{"formula": "CrB-type CuZr", "case": "ε_biax = +1.5% in the (100) plane", "xc": "EAM (force field)", "remark": "doubtful: it relaxed to a cell whose proportions differ from the given one's by over 8%", "atomic volume [Å^3/atom]": 18.5}
{"formula": "TiTaNb5N7", "sg": "I4mm", "xc": "PW91", "atomic volume [Å^3/atom]": 10.7}
{"formula": "orthorhombic Zr3SiO8", "sg": "Pmm2", "xc": "LDA", "atomic volume [Å^3/atom]": 10.4}
{"formula": "In4Ga2P3Sb3", "sg": "Cm", "case": "-0.8% biaxial strain in the (001) plane", "xc": "LAK", "atomic volume [Å^3/atom]": 29.2}
{"formula": "orthorhombic FeCoPtNi", "sg": "Pmmm", "case": "uniaxial strain ε = +1.5% along [010]", "xc": "MACE-MPA-0 (machine-learned potential)", "atomic volume [Å^3/atom]": 12.7}
{"formula": "trigonal PdPtTe2", "sg": "P-3m1", "case": "uniaxial strain ε = +2.4% along [1-100]", "xc": "PBEsol", "atomic volume [Å^3/atom]": 21.2}
{"formula": "tetragonal CoAgAl2", "sg": "P4/mmm", "case": "ε_biax = -2.4% in the (001) plane", "xc": "LDA", "atomic volume [Å^3/atom]": 13.1}
{"formula": "KScRu2O6", "sg": "P4/mmm", "xc": "MACE-MPA-0 (machine-learned potential)", "atomic volume [Å^3/atom]": 12.1}
{"formula": "hexagonal TaWCo6", "sg": "P-6m2", "xc": "PBEsol", "atomic volume [Å^3/atom]": 11.3}
{"formula": "AlPS4", "sg": "P222", "experimental value": "volume = 23.99 Å³/atom (diffraction)", "xc": "LDA", "atomic volume [Å^3/atom]": 23.1}
{"formula": "orthorhombic Hf2PdPtGeSi", "sg": "Pmm2", "xc": "PET-OMat-S (machine-learned potential)", "atomic volume [Å^3/atom]": 19.1}
{"formula": "monoclinic HgZn3S2Se2", "sg": "Cm", "case": "uniaxial strain ε = -1.5% along [100]", "xc": "PBEsol", "atomic volume [Å^3/atom]": 22.0}
{"formula": "cubic Cr2CoGa", "sg": "Fm-3m", "case": "under an applied pressure of 6 GPa", "xc": "SevenNet-l3i5 (machine-learned potential)", "atomic volume [Å^3/atom]": 12.0}
{"formula": "monoclinic Ga6P2AsSb3", "sg": "Pm", "xc": "r2SCAN", "atomic volume [Å^3/atom]": 24.8}
{"formula": "α-GeTe", "experimental value": "GeTe (Fm-3m): volume = 27.16 Å³/atom (diffraction)", "xc": "SevenNet-0 (machine-learned potential)", "atomic volume [Å^3/atom]": 28.4}
{"formula": "tetragonal CaCu2Si2", "sg": "I4/mmm", "case": "under an applied pressure of 2 GPa", "experimental value": "CaCu2Si2 (I4/mmm) at ambient pressure: volume = 16.32 Å³/atom (diffraction)", "xc": "PET-OMat-S (machine-learned potential)", "atomic volume [Å^3/atom]": 15.9}
{"formula": "monoclinic AlGaB4N6", "sg": "Pm", "case": "ε_biax = -3% in the (001) plane", "xc": "r2SCAN", "atomic volume [Å^3/atom]": 7.1}
{"formula": "cubic ZnIn2S4", "sg": "Fd-3m", "experimental value": "volume = 21.21 Å³/atom (diffraction)", "xc": "LDA", "atomic volume [Å^3/atom]": 20.6}
{"formula": "orthorhombic Na2LiS3", "sg": "Amm2", "case": "under an applied pressure of 1.5 GPa", "xc": "PBE", "atomic volume [Å^3/atom]": 20.1}
{"formula": "rhombohedral GaAl3O6", "sg": "R3", "case": "ε_biax = -0.75% in the (11-20) plane", "xc": "PBEsol", "atomic volume [Å^3/atom]": 8.8}
{"formula": "tetragonal Sr2RuSnO6", "sg": "P4/mmm", "case": "under an applied pressure of 8 GPa", "xc": "PBE", "remark": "not the ground state", "atomic volume [Å^3/atom]": 12.6}
{"formula": "tetragonal NaScO2", "sg": "I41/amd", "experimental value": "NaScO2 (R-3m): volume = 11.77 Å³/atom (diffraction)", "xc": "vdW-DF", "atomic volume [Å^3/atom]": 12.0}
{"formula": "HfZr2TiO8", "sg": "I-42m", "case": "-1.5% uniaxial strain along [100]", "xc": "PBEsol", "atomic volume [Å^3/atom]": 10.8}
{"formula": "Ni2Al", "sg": "P-3m1", "case": "+4.5% uniaxial strain along [11-20]", "xc": "PBEsol", "atomic volume [Å^3/atom]": 11.3}
{"formula": "rhombohedral MoS2", "case": "uniaxial strain ε = +2% along [0001]", "experimental value": "unstrained MoS2 (R3m): volume = 17.68 Å³/atom (diffraction)", "xc": "PBE+D3(BJ)", "atomic volume [Å^3/atom]": 17.5}
{"formula": "orthorhombic PtNiGe2", "sg": "Pmn21", "case": "ε_biax = -1% in the (001) plane", "xc": "r2SCAN", "atomic volume [Å^3/atom]": 14.9}
{"formula": "AlN", "case": "under an applied pressure of 10 GPa", "experimental value": "AlN (P63mc) at ambient pressure: volume = 10.43 Å³/atom (diffraction)", "xc": "PBEsol", "atomic volume [Å^3/atom]": 10.0}
{"formula": "rhombohedral MgCdSSe", "sg": "R3m", "xc": "PBEsol", "atomic volume [Å^3/atom]": 25.4}
{"formula": "trigonal Si3Ge2Sn", "sg": "P3m1", "xc": "PBE", "atomic volume [Å^3/atom]": 23.9}
{"formula": "orthorhombic W2MoO9", "sg": "Cmmm", "case": "ε_biax = -1.5% in the (010) plane", "xc": "PBEsol", "atomic volume [Å^3/atom]": 14.6}
{"formula": "Ga2AlP3", "sg": "P3m1", "case": "-2% uniaxial strain along [0001]", "xc": "LDA", "atomic volume [Å^3/atom]": 19.8}
{"formula": "cubic CsGeBr3", "sg": "Pm-3m", "xc": "PBEsol", "atomic volume [Å^3/atom]": 33.2}